AlGa3P4 in P3m1; GLLB-SC; theoretical direct band gap 2.465 eV
ordered ZnGa<sub>0.5</sub>Al<sub>0.5</sub> in C2/m, #12, at p = 16 GPa; DFT-r2SCAN; a-axis lattice constant 8.856 Å; cell parameter along the b axis 2.684 Å; lattice parameter c 4.603 Å; volumetric mass density 7.006 g/cm3; average nearest-neighbor distance 2.648 Å; shortest Al–neighbor distance in the first coordination shell 2.658 Å
cubic Laves phase NbCr<sub>2</sub>, under biaxial strain of +1.5% in the (001) plane; DFT-r2SCAN; density of states within about 0.2 eV of the Fermi energy 0.968 states/eV per atom; total energy per atom referenced to zero strain 3.919 meV atom⁻¹; mean biaxial stress (tension positive) 2.959 GPa
Nb2Si3C5 in R3m; PET-OMAD-S (machine-learned potential); G<sub>VRH</sub> 63.61 GPa; modulus of elasticity (Hill average) 172.5 GPa; elastic stiffness coefficient c<sub>11</sub> 346.3 GPa; elastic stiffness coefficient c<sub>12</sub> 99.68 GPa; elastic stiffness coefficient c<sub>13</sub> 124.0 GPa; elastic stiffness coefficient c<sub>33</sub> 419.6 GPa
BeMgSn2As4 in I-42m; PET-OMAD-S (machine-learned potential); G<sub>VRH</sub> 26.79 GPa; modulus of elasticity (Hill average) 69.28 GPa; elastic stiffness coefficient c<sub>11</sub> 84.51 GPa; elastic stiffness coefficient c<sub>12</sub> 45.22 GPa; elastic stiffness coefficient c<sub>13</sub> 43.78 GPa; elastic stiffness coefficient c<sub>33</sub> 70.31 GPa
Nb4AgPd in Cmmm; MACE-MPA-0 (machine-learned potential); maximum phonon frequency at Γ (simulation cell) 194.1 cm⁻¹; alloy formation enthalpy from the Fmmm parent compounds Nb<sub>2</sub>Pd and Nb<sub>2</sub>Ag 11.47 meV atom⁻¹
Mo<sub>2</sub>CuAl<sub>5</sub> in P4/mmm, #123; PBEsol+SOC; theoretical E<sub>gap</sub> 0.00 eV
AgAuCuTaTe<sub>4</sub> in P222, #16; r²SCAN+SOC; hole effective mass m<sub>h</sub>* harmonically averaged over directions 0.398 m₀
cubic spinel Zn2GeO4 in Fd-3m; DFT-PBEsol; average volume per atom 10.3 Å^3/atom; vs experiment: Zn2GeO4 (R-3): volume = 13.41 Å³/atom (diffraction)
Cr<sub>2</sub>Sn in I4/mmm, #139; DFT-PBEsol; volumetric mass density 8.824 g/cm3; average nearest-neighbor distance 2.548 Å; a-axis lattice constant 3.066 Å; lattice parameter c 8.919 Å; ⟨d⟩ from the Sn site to its 14 NNs 2.833 Å
PbCdSn<sub>2</sub>Se<sub>4</sub> in P2/m, #10, under biaxial strain of -0.8% in the (001) plane; DFT-PBEsol (remark: without LO-TO splitting); highest phonon wavenumber at q = 0 (without LO–TO splitting) 153 cm⁻¹
Sn3O2I2 in C2/m; r²SCAN+rVV10; average volume per atom 27.0 Å^3/atom